HSE06 run on Ga2BAs3 in P3m1, +1% biaxial strain in the (0001) plane finished: computed band gap = 0.5 eV
HSE06 run on Nb₂O₅ in Pbam finished: computed band gap = 4.0 eV; vs measured: Nb2O5 (phase not stated): band gap 3.4 eV (approximate)
PBE run on AlBa₂O₆Ta in P4/mmm, [100]–[001] shear strain: +3.6% finished: computed band gap = 0.9 eV
HSE06@PBE run on Ge₂Si₃Sn in Imm2, +1% (001) biaxial strain, out-of-plane dimension fixed finished: computed band gap = 0.8 eV
GW (G0W0 from PBE) run on OsGe in P213, +0.8% biaxial strain in the (111) plane (remark: doubtful: the step to a band edge, which was taken from another method's bands, may not hold here) finished: computed band gap = 0.6 eV
r²SCAN+rVV10 run on T-phase BiFeO₃, pressurized to 2 GPa finished: computed band gap = 1.6 eV
SCAN run on Al₂InN₄Sc in P4̄2m finished: computed band gap = 2.6 eV
HSE06@PBE run on RbGaH4 in I-4m2 finished: computed band gap = 4.9 eV
PBE run on B1 CSi, +3% isotropic strain within the (001) plane finished: computed band gap = 0.0 eV; vs measured: unstrained CSi (phase not stated): band gap 3.26 eV
WC run on As₂Ga₃P in Imm2, lattice parameters set to In₃PAs₂ values finished: computed band gap = 0.0 eV
mBJ run on InO₆Sr₂Ta in Fm3̄m finished: computed band gap = 5.6 eV; vs measured: InO6Sr2Ta (P21/c): band gap 3.84 eV (powder, diffuse reflectance)
HSE06@PBE run on CdBe2N2 in P-3m1 finished: computed band gap = 2.5 eV
PBE0@PBE run on Ga₂LaO₆Y in P4/mmm finished: computed band gap = 5.5 eV
PBE run on GaNbC2 in P63mc, +1.5% biaxial strain in the (11-20) plane finished: computed band gap = 0.3 eV
PBE run on InKO₆Sn₂ in I4̄2m, pressurized to 4 GPa finished: computed band gap = 0.2 eV
GW (G0W0 from PBE) run on wurtzite GaN in P63mc, +4.5% shear strain between [1-100] and [0001] finished: computed band gap = 2.9 eV; vs measured: unstrained GaN (hexagonal, P63mc): band gap 3.4 eV